DFT results

We ran DFT-r2SCAN on Rb4BeO3 in P-1 and found that its distance to the convex hull is 0.0 meV atom⁻¹, its cohesive energy E$_c$ is 3.56 eV/atom and its crystallographic density D$_x$ is 4.09 g/cc.

When SnRh$_3$Te$_5$ in P2/m, #10 is calculated with DFT-r2SCAN, the heat of formation is -0.48 eV/atom.

We ran DFT-r2SCAN on IrRh$_5$Nb$_6$ in Immm, #71 and found that its average Nb Bader charge is 1.07 e, its average Rh Bader charge is -1.00 e and its average Ir Bader charge is -1.40 e.

When Sc3ZrCo4 in P4/mmm is calculated with DFT-r2SCAN, the occupation n_3d per Sc atom is 2.0, the centre of gravity of the occupied Sc 3d states with respect to the Fermi energy is -1.77 eV, the occupation n_4d per Zr atom is 3.3, the centre of gravity of the occupied Zr 4d states with respect to the Fermi energy is -2.21 eV, the occupation n_3d per Co atom is 7.9 and the centre of gravity of the occupied Co 3d states with respect to the Fermi energy is -1.80 eV.

When AgK$_2$Rb$_3$Br$_6$ in C2/m, #12 is calculated with r2SCAN+rVV10, the occupation n_4p per Rb atom is 6.0, the centre of gravity of the occupied Rb 4p states with respect to the top of the valence band is -9.64 eV, the occupation n_3p per K atom is 6.0, the centre of gravity of the occupied K 3p states with respect to the top of the valence band is -12.15 eV, the occupation n_4d per Ag atom is 10 and the centre of gravity of the occupied Ag 4d states with respect to the top of the valence band is -1.46 eV.

When Ba$_4$OCl$_6$ (barium oxide chloride) in P6$_3$mc, #186 is calculated with r2SCAN+rVV10, the electron effective mass in the ab plane is 0.66 m₀ and the electron effective mass along [001] is 0.44 m₀.

We ran DFT-r2SCAN on NaMoO$_6$As in Pca2$_1$, #29 and found that its electron effective mass along b is 1.8 m₀, its electron effective mass along [001] is 5.8 m₀ and its m$_e$*[100] is 11 m₀.

When AgSeF$_6$ in P312, #149 is calculated with DFT-r2SCAN, the bare intraband plasma frequency ħω_p is 2.13 eV, the lowest unscreened intraband plasma energy over electric-field directions is 1.88 eV, the lowest plasmon frequency is 1.88 eV, the onset of interband transitions is 0.85 eV, the above-plasmon transparency window width is 2.47 eV and the fraction of incident sunlight absorbed by an opaque specimen is 78 %.

We ran DFT-r2SCAN on Rh$_5$CoLa$_8$ in I-4, #82 and found that its occupation n_5d per La atom is 2.1, its centre of gravity of the occupied La 5d states with respect to the Fermi energy is -2.00 eV, its occupation n_4f per La atom is 0.2, its centre of gravity of the occupied La 4f states with respect to the Fermi energy is -1.76 eV, its occupation n_3d per Co atom is 8.0 and its centre of gravity of the occupied Co 3d states with respect to the Fermi energy is -1.11 eV.

When Mg$_3$BO$_5$H$_2$F in Pm, #6 is calculated with DFT-r2SCAN, the heat of formation is -2.59 eV/atom.

When Mo$_2$N (dimolybdenum nitride) in R-3m, #166 is calculated with DFT-r2SCAN, the volume per atom is 11.9 Å³/atom. As measured, Mo2N (I41/amd) has a volume of 11.76 Å³/atom (diffraction).

When C$_{16}$H$_{12}$F$_5$NO$_2$ in P2$_1$, #4 is calculated with r2SCAN+rVV10, the m$_e$*[100] is 5.7 m₀.

When Ga$_3$CuSc$_4$ in R-3m, #166 is calculated with DFT-r2SCAN, the volume per atom is 18.3 Å³/atom.

When ScY$_2$Rb$_3$Te$_6$ in C2/m, #12 is calculated with r2SCAN+rVV10, the hole effective mass along the a axis is 0.36 m₀, the b-axis hole effective mass is 0.37 m₀ and the m$_h$* (⊥ ab plane) is 2.8 m₀.

When LiRh2Be2 in P4/mbm is calculated with DFT-r2SCAN, the reflectance at 450 nm is 49 %, the reflectance at 550 nm is 47 %, the reflectance at 633 nm is 49 % and the reflectance at 650 nm is 51 %.

We ran DFT-r2SCAN on normal spinel magnesium orthostannate and found that its electron DOS effective mass is 0.31 m₀, its effective density of states in the conduction band at 300 K is 4.4e+18 cm⁻³, its spacing of the two lowest CBs is 2.06 eV, its effective mass of a hole (m*$_h$) is 2.4 m₀, its density-of-states mass m$_d$* for holes is 7.9 m₀ and its N$_V$ (300 K) is 5.5e+20 cm⁻³.